PW91 predicts that Sn4Ge3C [No. 215] has a heat of formation of 0.35 eV/atom. HSE06@PBE predicts that an ordered SnS1.5Se0.5(110) slab [No. 44] (film 15.7 angstroms in thickness) has a calculated band-gap energy of 1.34 eV. DFT-PBE predicts that the (100) surface plane of lanthanum rhodium silicide LaRhSi3 [No. 107] (film 4.3 angstroms in thickness) has an average nearest-neighbor distance ⟨dNN⟩ of 2.558 Å, a separation of the film's two opposite outermost atomic planes of 2.380 Å and a shortest interatomic contact of 2.392 Å. DFT-r2SCAN gives the (10-10) surface of hcp Sr [P63/mmc] (10.8 Å film) a work function of 2.57 eV. In the lab, Sr (phase not stated) shows a work function of 2.59 eV (polycrystal, not well substantiated, thermionic). WC predicts that Au2Cu intermetallic [No. 164] has a calculated band-gap energy of 0.00 eV. DFT-PBE predicts that the (100) surface plane of TiMo5 intermetallic [No. 10] (film 8.2 angstroms in thickness) has a near-Fermi-level density of states (DOS, window half-width ≈ 0.2 eV) of 0.931 states/eV per atom. r²SCAN+rVV10 predicts that Cd at the Li position (Cd(Li)) (3-fold site) in LiCaSn intermetallic [No. 187] (site fraction 1/12) (remark: doubtful) has a near-Fermi-level density of states (DOS, window half-width ≈ 0.4 eV) of 0.305 states/eV per atom. revPBE gives a rutile-type SiO2(100) slab (film 18.9 angstroms in thickness) an electron affinity (EA) of 3.51 eV. When SiO2 (amorphous) is measured, the electron affinity is 0.9 eV (300 K, approximate). DFT-PBE gives the (010) surface plane of AuCuSn8 intermetallic [No. 21] (film 5.9 angstroms in thickness) (remark: doubtful) a near-Fermi-level density of states (DOS, window half-width ≈ 0.2 eV) of 0.419 states/eV per atom. HSE06@PBE predicts that a neutral S monovacancy (V(S)) (site 6 of 6) in cadmium zinc sulfide CdZn5S6 [No. 156] (supercell size: 36 atoms) has a calculated largest gap near EF of 2.545 eV and a calculated HOMO-LUMO energy gap ΔEHL of 2.545 eV. PBE+D3(BJ) predicts that N at the O position (N(O)) (next to 3 V) in tungsten vanadium oxide WVO4 [No. 187] (site fraction 1/16) has a unit-cell parameter a of 2.799 Å, a c-axis lattice parameter of 9.766 Å, a doped-site bond distance d_avg, averaged over the 3 nearest neighbours of 1.906 Å and a volumetric strain based on volume per atom of 0.210 %. DFT-PBEsol predicts that a neutral Zr vacancy in rock-salt ZrC [Fm-3m] (32-atom cell) has a near-Fermi-level density of states (DOS, window half-width ≈ 0.4 eV) of 0.269 states/eV per atom. DFT (LDA) gives the hafnium chloride HfCl4 [No. 13] a cell volume per atom of 24.3 Å^3/atom. Experimentally, it has a volume of 27.35 Å³/atom (diffraction). DFT-PBEsol predicts that MgLu intermetallic [No. 187] has a heat of formation of 0.09 eV/atom. DFT-HSE06 predicts that a Cd2HgS2Se(11-20) slab [No. 156] (film 8.5 angstroms in thickness) has a calculated direct gap Eg,dir of 2.031 eV. DFT-PBEsol gives a (10-10) film of palladium chromium antimonide PdCrSb2 (ca. 7 Å thick, outermost antimony exchanged for silicon) a near-Fermi-level density of states (DOS, window half-width ≈ 0.2 eV) of 0.612 states/eV per atom, a spin polarization near the Fermi level of 1.26 % and a largest local magnetic moment (spin contribution) of 2.928 μB. MS2 gives W at the Re position (W(Re)) in cesium rhenium oxide CsReO4 [No. 70] (site fraction 1/4) a calculated largest gap near EF of 3.837 eV and a calculated HOMO-LUMO energy gap ΔEHL of 0.324 eV. DFT-PBE gives the (0001) surface plane of Li3Bi intermetallic [No. 194] (film 12.8 angstroms in thickness) a calculated band-gap energy of 0.76 eV. When bulk Li3Bi (Fm-3m) is measured, the band gap is 0.7 eV (thermal gap). DFT-PBE predicts that ordered Mg0.75Zn0.25O [No. 38] has a calculated band-gap energy of 2.47 eV. DFT-PBEsol predicts that Hf at the Ac position (Hf(Ac)) in actinium nitride AcN [No. 186] (site fraction 1/18) (remark: doubtful) has a near-Fermi-level density of states (DOS, window half-width ≈ 0.4 eV) of 0.141 states/eV per atom. LAK gives HfZrTiN3 [C2] a near-Fermi-level density of states (DOS, window half-width ≈ 0.4 eV) of 0.380 states/eV per atom. LAK predicts that Fe3Co2Ni intermetallic [No. 123] has a near-Fermi-level density of states (DOS, window half-width ≈ 0.4 eV) of 0.679 states/eV per atom, a spin polarization near the Fermi level of -62.06 % and a largest local magnetic moment (spin contribution) of 3.158 μB. DFT-PBEsol gives Cu at the Li position (Cu(Li)) in LiSr4Mg intermetallic [No. 97] (site fraction 1/4) a near-Fermi-level density of states (DOS, window half-width ≈ 0.4 eV) of 1.091 states/eV per atom. DFT-PBEsol gives vacancy-ordered double perovskite SnRb2Cl6 [No. 225] a direction-averaged optical dielectric constant of 2.977, an orientationally averaged refractive index in the long-wavelength limit of 1.725 and an optical anisotropy Δn (ne − no) of 0.000. When it is measured, the refractive index is 1.665 (powder, at 589 nm, grain immersion in white light).